r2SCAN predicts that Ti5MoAl2C4 (space group P3m1, #156) has a formation energy of -0.84 eV per atom.
HSE06 gives AgZn2InSe4 (space group I-42m, #121) (-1.5% equibiaxial strain in (001)) a volume of 25.3 Å³ per atom.
PBEsol predicts that Ti6As (space group P-31m, #162) has a density of states within about 0.2 eV of the Fermi level of 0.666 states/eV per atom, a shear modulus (Hill average) of 47.82 GPa, a Young's modulus (Hill average) of 123.8 GPa, an elastic constant C11 of 195.7 GPa, an elastic constant C12 of 63.63 GPa and an elastic constant C13 of 63.90 GPa.
r2SCAN gives InTaSe4 (space group P2/c, #13) ([100] axis strained uniaxially by -1%) a volume of 24.9 Å³ per atom.
r2SCAN gives ordered Sr0.5Ca0.5F2 (space group Cmmm, #65) a formation energy of -4.13 eV per atom.
OFR2 gives YCo2P2 (space group I4/mmm, #139) (-0.8% equibiaxial strain in (100)) a volume of 13.4 Å³ per atom.
EAM (force field) gives Pd4Pt4Ag (space group I4/mmm) an elastic Debye temperature of 260.8 K.
PBEsol predicts that VBiO5 (space group C2/c, #15) (+0.75% equibiaxial strain in (001)) has a calculated smallest direct gap of 0.922 eV.
HSE06 gives BeZnGe2As4 (space group I-4, #82) ([110] axis strained uniaxially by +1%) a calculated band gap of 1.24 eV.
HSE06 gives NaLi2AcP2 (space group P-3m1) (-4.5% biaxial strain in the (0001) plane, other dimensions held) a calculated band gap of 1.24 eV.
DD-r2SCANH gives SbS2 (space group C2/m, #12) (-1% equibiaxial strain in (001)) a calculated smallest direct gap of 1.250 eV.
PBEsol predicts that MgHg2Zn3Te6 (space group P3m1) (-3.6% uniaxial strain along [0001], other dimensions held) (remark: without LO-TO splitting) has a highest zone-center phonon frequency of 287 cm⁻¹.
r2SCAN predicts that CoMn (space group R-3m, #166) (remark: without LO-TO splitting) has a highest zone-center phonon frequency of 281 cm⁻¹.
PBEsol gives In2Ga3P3Te2Se (space group Pmm2) a formation energy of -0.32 eV per atom.
PBEsol predicts that delafossite AgInO2 has a calculated band gap of 0.29 eV. Measurements on it find an optical gap of 1.9 eV (optical onset).
PET-OMat-S (machine-learned potential) gives MoW2N6 (space group C222, #21) (at 1.5 GPa) a volume of 20.8 Å³ per atom.
HISS predicts that Au2Cu2TiS4 (space group I-42m, #121) has a calculated band gap of 2.30 eV.
WC predicts that K2SrSnS4 (space group I-42m, #121) has a volume of 26.1 Å³ per atom.
PET-OMAD-S (machine-learned potential) gives chalcopyrite AgAlS2 a shear modulus (Hill average) of 18.31 GPa, a Young's modulus (Hill average) of 50.59 GPa, an elastic constant C11 of 90.09 GPa, an elastic constant C12 of 65.96 GPa, an elastic constant C13 of 61.65 GPa and an elastic constant C33 of 84.56 GPa.
vdW-DF3-opt2 predicts that La6Al3ZnCd2 (space group Cmmm, #65) has a volume of 27.6 Å³ per atom.
PBEsol gives ordered Mg0.5Cd0.25Zn0.25Se0.25S0.75 (space group Cm, #8) a bulk modulus of 60 GPa.
TM predicts that Li2TaBiO6 (space group R3, #146) has a calculated band gap of 1.77 eV.
HSE06 gives Ta3In (space group Pm-3n) a calculated band gap of 0.00 eV.
PBEsol predicts that Ca2PtSe (space group P4/mmm, #123) (remark: doubtful) has a mean electronic relative permittivity of 10.06, a mean lattice thermal conductivity at 300 K of 3.393 W/(m K), a lattice thermal conductivity across the c axis at 300 K of 3.453 W/(m K), a lattice thermal conductivity along the c axis at 300 K of 3.274 W/(m K), a mean lattice thermal conductivity at 300 K with a single isotope of each element of 3.457 W/(m K) and a long-wavelength refractive index (mean over directions) of 3.172.